DFT results

When ordered Ge$_{0.5}$Si$_{1.5}$C$_{3}$ [Cm, No. 8] ((001)-plane biaxial strain: -2%) is calculated with DFT (PBE), the d$_{max}$ from Ge to its first coordination shell is 2.426 angstrom and the perpendicular strain ε$_{⊥}$ along the (001) normal is 1.384 %. We ran DFT (PBE) on NbTaO$_{5}$ [P2$_{1}$/m, No. 11] ([010], [100] shear strain component = +2.25%) and found that its orientationally averaged effective hole mass (harmonic average) is 2.468 m_e, its elastic strain energy is 1.236 meV/atom and its shear stress is 1.238 GPa. We ran DFT (PBE) on HfZr2O6 [C2] (+2.4% uniaxial strain along [100]) and found that its elastic strain energy is 1.798 meV/atom and its applied uniaxial stress (σ > 0 for tension) is 0.969 GPa. We ran HSE06@PBE on an atomically thin sheet of Bi$_{3}$Tl$_{2}$Pt$_{4}$Cl$_{3}$ (remark: doubtful) and found that its electron affinity χ is 3.68 eV. We ran AM05 on hexagonal close-packed Cd ((0001)-plane biaxial strain: +1%) and found that its lowest optical phonon frequency at Γ (imaginary shown as negative) is 49.36 cm⁻¹. We ran PET-OMAD-S+D3(BJ) (machine-learned potential) on ordered In$_{0.5}$Ga$_{0.5}$Te [P$\bar{3}$m1, No. 164] and found that its ΔH$_{f}$ is -0.21 eV/atom. We ran DFT (PBEsol) on Pb$_{3}$V [Pm$\bar{3}$n, No. 223] and found that its density is 10.83 g/cm3, its mean NN distance is 3.041 angstrom, its unit-cell edge length a is 5.907 angstrom and its mean distance d$_{avg}$ of the 14 nearest atoms from the Pb site is 3.433 angstrom. When VMnSb$_{2}$ [P$\bar{3}$m1, No. 164] is calculated with DFT (PBEsol), the electronic density of states near the Fermi level (within about 0.2 eV) is 0.884 states/eV per atom, the mean Fermi speed is 2.216 10⁵ m/s, the spin polarization near the Fermi level is 29.54 % and the maximum local spin moment is 2.913 μB. We ran DFT (PBEsol) on AlCoNi [F$\bar{4}$3m, No. 216] (biaxially strained by -2.25% in the (001) plane, cell otherwise fixed) and found that its net magnetic moment μ is 0.33 μ_B/atom. When HgCuS$_{2}$ [P$\bar{6}$m2, No. 187] is calculated with PBE+D3(BJ), the atomic volume is 21.2 Å³/atom. We ran HSE03 on a sheet of SnS (+1.5% biaxial strain in its plane) and found that its calculated electronic band gap is 1.79 eV. We ran r2SCAN meta-GGA on PbRuO3 [I4/mcm] and found that its density is 9.554 g/cm3, its mean NN distance is 2.113 angstrom, its unit-cell edge length a is 5.548 angstrom, its unit cell dimension c is 8.046 angstrom and its mean distance d$_{avg}$ of the 12 nearest atoms from the Pb site is 2.806 angstrom. We ran r2SCAN meta-GGA on AlGaInN$_{3}$ [Cc, No. 9] and found that its orientationally averaged effective hole mass (harmonic average) is 0.484 m_e. We ran DFT (PBEsol) on Pb$_{2}$RuLi [Fm$\bar{3}$m, No. 225] and found that its Debye temperature from elastic constants is 156.5 K. When MoW$_{2}$O$_{9}$ [P$\bar{3}$m1, No. 164] (-1.5% [0001] uniaxial strain) is calculated with SevenNet-l3i5 (machine-learned potential), the atomic volume is 14.3 Å³/atom. We ran RPBE on ZrSiC$_{2}$ [Pm, No. 6] and found that its electronic density of states near the Fermi level (within about 0.4 eV) is 0.233 states/eV per atom. We ran MACE-MPA-0 (machine-learned potential) on Co$_{8}$MoNb$_{2}$Ta [R3m, No. 160] (remark: without LO-TO splitting) and found that its top zone-centre optical mode is 319 cm⁻¹. When CuLuO$_{2}$ [R$\bar{3}$m, No. 166] (pressurized to 1.5 GPa) is calculated with AM05, the atomic volume is 14.3 Å³/atom. We ran DFT (PBE) on Sc$_{2}$GeSiO$_{7}$ [Cm, No. 8] (remark: doubtful: it includes the strain energy of another functional's geometry) and found that its ΔH$_{f}$ is -2.83 eV/atom. We ran SevenNet-0 (machine-learned potential) on CuKO [P6$_{3}$/mmc, No. 194] and found that its ΔH$_{f}$ is -0.64 eV/atom. We ran MACE-MPA-0 (machine-learned potential) on tetragonal TiPbO$_{3}$ and found that its Voigt–Reuss–Hill shear modulus is 41.50 GPa, its VRH Young's modulus is 104.8 GPa, its elastic stiffness c11 is 164.3 GPa, its elastic stiffness c12 is 81.11 GPa, its elastic stiffness c13 is 44.07 GPa and its elastic stiffness c33 is 73.02 GPa. As measured, it has a Young's modulus of 81 GPa (298 K), a C11 of 235 GPa (perovskite, 300 K, Brillouin scattering), a C12 of 97 GPa (perovskite, 300 K, Brillouin scattering), a C13 of 70 GPa (tetragonal) and a C33 of 66 GPa (tetragonal). When AgSbSeTe [P3m1, No. 156] ((0001)-plane biaxial strain: -2%) is calculated with MACE-MPA-0 (machine-learned potential), the atomic volume is 26.5 Å³/atom. When Al$_{3}$YLa$_{2}$O$_{9}$ [Cmmm, No. 65] ((001)-plane biaxial strain: +1%) is calculated with DFT (PBE), the atomic volume is 10.9 Å³/atom. When Sr2SnS4 [Ama2] (+2% uniaxial strain along [100]) is calculated with DFT (PBEsol), the calculated electronic band gap is 2.43 eV.